alpha-quartz SiO2 | PBEsol | cell volume per atom: 13 A^3/atom [measured: volume = 13.03 Å³/atom (diffraction)]
β-GaSe [#194], nanosheet, 2L | HSE06@PBE | electron affinity: 3.7 eV [measured: GaSe (phase not stated): electron affinity = 3.35 eV]
tetragonal Ni2PdFe (100) surface [#139], thickness t = 3.6 Å | PBEsol | surface energy σ: 2.3 J/m^2
monoclinic ZnCdMgO3 (010) surface [#8], thickness t = 6.6 Å | PBE | ionization potential (IP): 5.7 eV
B1 InAs (001) surface, thickness t = 8.5 Å | PBEsol | surface energy σ: 0.5 J/m^2 [measured: InAs (F-43m): surface energy = 0.43 J/m² (single crystal, (110) face, indentation)]
cubic TlNa3Te3 [#221] | PBEsol | Hill shear modulus: 5.00 GPa | Hill-averaged Young's modulus: 14.07 GPa | second-order elastic constant C11: 55.81 GPa | second-order elastic constant C12: 10.46 GPa | second-order elastic constant C44: 0.41 GPa | Γ-point frequency of the computational cell's topmost phonon branch: 170.7 cm-1
trigonal GaIn2PAs2 (11-20) surface [#156], thickness t = 4.2 Å | r²SCAN | theoretical band gap: 1.9 eV
tetragonal Ti2LaKO6 [#121] | PBEsol | effective mass of electrons: 1.03 m₀
alpha-Sn [Fd-3m], (311) surface, 10.0 Å film, hydrogen-capped | PBE | ionization potential (IP): 4.8 eV
TaW2 [Fmmm], (010) surface, 11.5 Å film | PBEsol | work function Φ: 4.9 eV
K4Sn3Si9P12 [Pm] | PBE | average nearest-neighbor distance around Sn (CN = 3): 2.565 Å | average nearest-neighbor distance around Si (CN = 3): 2.354 Å
tetragonal ZnMgO2 (001) surface [#141], thickness t = 4.3 Å | PBE | electron affinity: 3.5 eV